Mg4IrCuSn2 intermetallic (space group #187)
functional: HSE06
DOS near E_F (about ±0.2 eV): 0.204 states/eV per atom

Ta3MoAu2 intermetallic (space group #38)
functional: r²SCAN
mean bond length at the Mo site for 12-fold coordination: 2.921 angstrom

HfNi4Au intermetallic (space group #216)
functional: HISS
volume per atom: 12.7 Å^3/atom

Ti2RhPtAl2 intermetallic (space group #187)
functional: HSE06
DOS near E_F (about ±0.2 eV): 0.372 states/eV per atom
G_Hill: 34.66 GPa
VRH-averaged elastic modulus E: 97.51 GPa
C11: 289.0 GPa
C12: 152.5 GPa
C13: 110.3 GPa

Ga5AlN6 (space group Cmmm), -2% biaxial strain in the (001) plane
functional: r²SCAN
calculated bandgap energy: 1.24 eV

GaAlBAs3 (space group #156)
functional: PET-OMat-S (machine-learned potential)
bulk elastic modulus: 75 GPa

Cu2InGaSe2Te2 (space group C2), +3% biaxial strain in the (001) plane
functional: r²SCAN
longest Se bond length in the first coordination shell: 2.662 angstrom
out-of-plane strain ε_⊥ for the (001) orientation: -1.964 %

Ga2AlP2Sb (space group #8)
functional: PET-OMAD-S (machine-learned potential)
remark: without LO-TO splitting
top zone-centre optical mode: 420 cm⁻¹

copper gallium oxide (space group #122)
functional: GGA-PBEsol
volume per atom: 11.6 Å^3/atom
observed: CuGaO2 (R-3m): volume 11.32 Å³/atom (diffraction)

MgLuCu2 intermetallic (space group #225)
functional: HSE06
DOS near E_F (about ±0.2 eV): 0.591 states/eV per atom
average electron speed at the Fermi level: 6.473 10⁵ m/s
G_Hill: 23.18 GPa
VRH-averaged elastic modulus E: 62.72 GPa
C11: 99.72 GPa
C12: 56.62 GPa

vanadium selenide V3Se2 (space group #139)
functional: SCAN+rVV10
volume per atom: 16.6 Å^3/atom

palladium silicide Pd3Si (space group #221)
functional: HSE06
wavenumber of the lowest-lying optical phonon at the Brillouin zone centre (negative if imaginary): -117.6 cm⁻¹